First-principles data

Within DFT (PBEsol), In2B2N3P (Amm2) is found to have a formation energy of 0.16 eV per atom.
Experiment gives W (Im-3m) a shear modulus of 160 GPa (isotropic-solid value), a Young's modulus of 411 GPa (fiber), a C11 of 512.6 GPa (single crystal, 293 K, ultrasonic) and a C12 of 198 GPa (bcc, single crystal, 298 K). Within DFT (PBEsol), body-centered cubic W is found to have a density of states within about 0.2 eV of the Fermi level of 0.457 states/eV per atom, a mean Fermi velocity of 8.257 10⁵ m/s, a shear modulus (Hill average) of 157.2 GPa, a Young's modulus (Hill average) of 406.3 GPa, an elastic constant C11 of 547.5 GPa and an elastic constant C12 of 214.6 GPa.
Within DFT (LDA), Pd3P2S8 (P-3m1) (uniaxial strain ε = +3% along [1-100]) is found to have a mean electron effective mass of 1.06 electron masses.
Within RPBE, ZnSiN2 (P3m1) is found to have a hole mass (harmonic mean over directions) of 0.640 m_e.
Within MACE-MPA-0 (machine-learned potential), Fe2VTi (P4/mmm) is found to have a shear modulus (Hill average) of 81.53 GPa, a Young's modulus (Hill average) of 209.0 GPa, an elastic constant C11 of 247.0 GPa, an elastic constant C12 of 105.9 GPa, an elastic constant C13 of 112.9 GPa and an elastic constant C33 of 284.1 GPa.
Ge2SeTe (P21/m) (+1.2% [010]/[100] shear strain) was studied in HSE06@PBE, where its calculated band gap equals 0.52 eV.
Within DFT (PBEsol), a free-standing 2D crystal of NiRuBr6 (with the lattice vectors of RuNiCl6) is found to have an electron affinity of 5.33 eV.
Experimentally, AgMg (Pm-3m) has a C11 of 83.8 GPa (beta', single crystal, 300 K) and a C12 of 56.35 GPa (single crystal, 300 K, ultrasonic pulse-echo). B2 AgMg (Pm-3m) was studied in DFT (PBEsol), where its density of states within about 0.2 eV of the Fermi level equals 0.280 states/eV per atom, its mean Fermi velocity equals 12.72 10⁵ m/s, its shear modulus (Hill average) equals 36.52 GPa, its Young's modulus (Hill average) equals 94.34 GPa, its elastic constant C11 equals 96.59 GPa and its elastic constant C12 equals 64.90 GPa.
Within DFT (LDA), CoSi (F-43m) is found to have a density of states within about 0.2 eV of the Fermi level of 0.489 states/eV per atom and a mean Fermi velocity of 5.891 10⁵ m/s.
Within DFT (LDA), GaIn2P3 (Cm) (P1-type ordering) is found to have a formation energy of -0.26 eV per atom.
TaMoSSe3 (P3m1) was studied in MACE-MPA-0 (machine-learned potential) (remark: doubtful: it includes the strain energy of another functional's geometry), where its formation energy equals -0.76 eV per atom.
Within PET-MAD-S 1.6 (machine-learned potential), Ta2TiC3 (P-3m1) is found to have a formation energy of -0.87 eV per atom.
Li2CoGeO4 (P2/m) was studied in DFT (LDA), where its density of states within about 0.2 eV of the Fermi level equals 0.450 states/eV per atom, its spin polarisation near the Fermi level equals -74.84 % and its largest spin moment on one atom equals 2.493 μB.
Within RPBE, a sheet of MoS2 is found to have a mean in-plane Young's modulus of the sheet of 118.7 N/m.
A free-standing 2D crystal of HfSeTe (+2% in-plane biaxial strain) was studied in DFT (r2SCAN), where its calculated band gap equals 0.57 eV.
Experiment gives SrHI (P4/nmm) a = 4.371, c = 8.45 Å (PbFCl type) and a density of 4.43 g/cm³ (PbClF type, 298 K). Within PBE+D3(BJ), SrHI (P4/nmm) is found to have a lattice constant a of 4.303 Å, a density of 4.741 g/cm³ and a mean distance to the nearest neighbour of 2.794 Å.
HfZrTiN3 (I4mm) was studied in DFT (PBEsol), where its calculated band gap equals 0.00 eV.
Ge7Si (Pmm2) (biaxial ε∥ = +1.5%, (100) plane) was studied in hybrid DFT (HSE06), where its calculated smallest direct gap equals 0.778 eV.
Ba2SbVO6 (P4/mmm) (spins antiparallel between neighbouring (001) planes) was studied in DFT (PBE), where its volume equals 13.9 Å³ per atom.
Within PW91, Cd4SSeTe2 (Pm) (2 GPa) is found to have a calculated band gap of 0.37 eV.
CuPt-ordered AlGaAs2 was studied in DFT (PBE), where its volume equals 23.6 Å³ per atom.
Within DFT (PBE), BiHfBaKO6 (F-43m) (12 GPa) (remark: doubtful) is found to have a hole mass (harmonic mean over directions) of 1.321 m_e.
Ni3Co3Mg2C2 (P-4m2) was studied in MACE-MPA-0 (machine-learned potential), where its lowest optical phonon at the zone centre (negative if imaginary) equals 93.00 cm⁻¹.
Within MACE-MPA-0 (machine-learned potential), Pt2Fe3Re3 (Amm2) is found to have a formation energy of -0.07 eV per atom.
Al2PSb (R3m) (biaxial ε∥ = -0.5%, (0001) plane) was studied in DFT (LDA), where its energy relative to the unstrained cell equals 0.544 meV/atom and its mean in-plane stress, positive in tension equals -0.745 GPa.
Al8AsP3Sb4 (R3m) (uniaxial ε_[11-20] = +3%, ε⊥ = 0) was studied in DFT (PBE) (remark: doubtful: it includes the strain energy of another functional's geometry), where its energy relative to the unstrained cell equals -2.980 meV/atom.
Ni2Co4MoTa (Amm2) was studied in DFT (PBE), where its density of states within about 0.2 eV of the Fermi level equals 0.802 states/eV per atom, its spin polarisation near the Fermi level equals -37.22 % and its largest spin moment on one atom equals 0.232 μB.
Within DFT (LDA), SnSi3O8 (Cmmm) (uniaxial strain ε = -0.8% along [001]) is found to have a lattice constant a of 6.020 Å, a lattice constant b of 6.179 Å, a lattice constant c of 5.595 Å, a density of 5.282 g/cm³, a mean distance to the nearest neighbour of 1.796 Å and a shortest distance from Sn to its first shell of neighbours of 1.974 Å.
Within revPBE, TiTaCN (R3m) is found to have a density of states within about 0.2 eV of the Fermi level of 0.348 states/eV per atom and a mean Fermi velocity of 6.364 10⁵ m/s.
W3TaN4 (Pmm2) was studied in DFT (PBEsol), where its volume equals 10.2 Å³ per atom.
Within DFT (PBEsol), NbVCN (P-6m2) is found to have a density of states within about 0.2 eV of the Fermi level of 0.527 states/eV per atom and a mean Fermi velocity of 4.577 10⁵ m/s.
Lu2GaAlO6 (Cm) was studied in vdW-DF-cx, where its volume equals 11.7 Å³ per atom.